Calculated properties

Within DFT (PBEsol), O8PbSi2Sn (Cmm2, #35) (remark: doubtful) is found to have a static dielectric constant ε0 of 19.

LaLuO2 (R-3m, #166) was studied in HSEsol+SOC, where its calculated energy gap equals 0.0 eV.

Mg2P2Sr (P-3m1, #164) was studied in r2SCAN meta-GGA, where its isotropic shear modulus μ (Hill approximation) equals 45.20 GPa, its E_VRH equals 107.9 GPa, its elastic constant C11 equals 119.3 GPa, its elastic constant C12 equals 34.12 GPa and its elastic constant C13 equals 28.37 GPa.

Within LAK, Ca2HgP2 (I4/mmm) is found to have a cell volume per atom of 28 Å³ per atom.

Within HSE06+D3(BJ), NSc2 (R-3m, #166) is found to have a cell volume per atom of 15 Å³ per atom.

Within r2SCAN meta-GGA, Ag4Se4Ti (I-42m, #121) is found to have an enthalpy of formation of -0.5 eV atom⁻¹.

rock-salt CaO (Fm-3m) (-0.8% uniaxial strain along [110]) was studied in r2SCAN meta-GGA, where its E_strain equals 0.549 meV/atom and its uniaxial stress (tension positive) equals -1.604 GPa.

Cr2SSe3 (Cm, #8) was studied in r²SCAN+rVV10 (remark: doubtful: it relaxed to a cell whose proportions differ from the given one's by over 8%), where its bulk elastic modulus equals 41 GPa.

AuNi5Pd2 (Cmmm, #65) was studied in PET-OMat-S (machine-learned potential), where its cell volume per atom equals 13 Å³ per atom.

scandium orthotantalate (I41md, #109) was studied in r2SCAN meta-GGA, where its cell volume per atom equals 12 Å³ per atom.

Within HSE06 hybrid DFT, Co2NiPt (I4/mmm, #139) (under biaxial strain of -3% in the (100) plane) is found to have a calculated energy gap of 0.0 eV.

CdMg2S4Zn (I-4, #82) was studied in LDA+U, where its longitudinal acoustic velocity (polycrystalline average) equals 5.325 km/s, its transverse wave speed cT in a polycrystalline solid equals 2.519 km/s and its Debye temperature ΘD from the average sound velocity equals 303.3 K.

GaHf2N (R3m, #160) was studied in r2SCAN meta-GGA, where its cell volume per atom equals 15 Å³ per atom.

Within HSE06 hybrid DFT, Cs3Pd2RbSeTe3 (P1, #1) (remark: doubtful: it includes the strain energy of another functional's geometry) is found to have a Cs3RbPd2Te4–Cs3RbPd2Se4 mixing energy (C2 endmembers as reference) of 8.055 meV/atom.

Within AFQMC, SbSeCl (C2/m) is found to have a cohesive energy of 2.847 eV atom⁻¹.

Within r2SCAN meta-GGA, CsKLi2S4Sn2 (Cm, #8) (remark: doubtful: the cell and its end members may not have kept one structure) is found to have a KLiSnS2–CsLiSnS2 mixing energy (C2/m endmembers as reference) of 11.89 meV/atom.

iodine(III) chloride (P-1, #2) (under 4 GPa pressure) was studied in r²SCAN+D4, where its cell volume per atom equals 25 Å³ per atom. When ICl3 (P-1) at ambient pressure is measured, the volume is 30.47 Å³/atom (diffraction).

CaCl6GeNa2 (R3, #146) was studied in vdW-DF-C09, where its lowest Γ-point phonon frequency excluding acoustic modes (imaginary reported as negative) equals 67.20 cm^-1.

Within DFT (PBEsol), AgCl6KSb (C2, #5) (remark: without LO-TO splitting) is found to have a highest-frequency Γ mode without LO–TO splitting of 260 cm^-1.

Within AM05, N3TiVW (P-6, #174) is found to have a N(E) within ~0.2 eV of EF of 0.090 states/eV per atom.

Within DFT (PBEsol), KBrF2 (R-3m) is found to have a calculated minimum direct energy gap of 2.630 eV.

Within DFT-LDA, L10 AuCu (P4/mmm, #123) (uniaxial strain ∥ [100]: +1%) is found to have a N(E) within ~0.2 eV of EF of 0.262 states/eV per atom and a ⟨vF⟩ of 11.06 10⁵ m/s.

CoPt (P4/nmm) (on the lattice of RuPt) was studied in r2SCAN meta-GGA, where its lowest Γ-point phonon frequency excluding acoustic modes (imaginary reported as negative) equals 54.75 cm^-1.

Within HSE06 hybrid DFT, Co3Fe2Mn (P4/mmm, #123) (remark: without LO-TO splitting) is found to have a highest-frequency Γ mode without LO–TO splitting of 307 cm^-1.

Within DFT (PBEsol), Li4SrAs2 (R-3m) is found to have a directional harmonic mean hole mass ⟨1/mh*⟩⁻¹ of 0.339 mₑ, an isotropic shear modulus μ (Hill approximation) of 33.85 GPa, an E_VRH of 78.97 GPa, an elastic constant C11 of 96.97 GPa and an elastic constant C12 of 16.78 GPa.

MgV2S4 (C2/m) (on the lattice of MgV2Se4) was studied in HISS, where its maximum atom-resolved spin moment equals 1.873 μ_B.

ZrTiNSe (R3m) (on the lattice of ZrTiCSe) was studied in DFT (PBEsol), where its average nearest-neighbor distance equals 2.311 Å and its mean distance d_avg of the 6 nearest atoms from the N site equals 2.219 Å.

Within DFT-LDA, Al3As5GaIn (Imm2, #44) is found to have a directional harmonic mean hole mass ⟨1/mh*⟩⁻¹ of 0.171 mₑ.

Within HSE06 hybrid DFT, TiMoPd (P4/nmm) (on the lattice of VMoPd) is found to have a calculated energy gap of 0.0 eV.

Within DFT (PBEsol), GaLaPd2 (R-3m, #166) (in the unit cell of LaPd2Sn) is found to have an in-plane ρλ product of 9.975 10⁻¹⁶ Ω m² and an out-of-plane (c-axis) ρλ product of 25.76 10⁻¹⁶ Ω m².

MgCdHgZnO4 (Cm) was studied in r2SCAN meta-GGA, where its cell volume per atom equals 14 Å³ per atom.

Cd3Se3TeZn (Cm, #8) (under 1.5 GPa pressure) was studied in DFT (PBEsol), where its lowest Γ-point phonon frequency excluding acoustic modes (imaginary reported as negative) equals 24.51 cm^-1.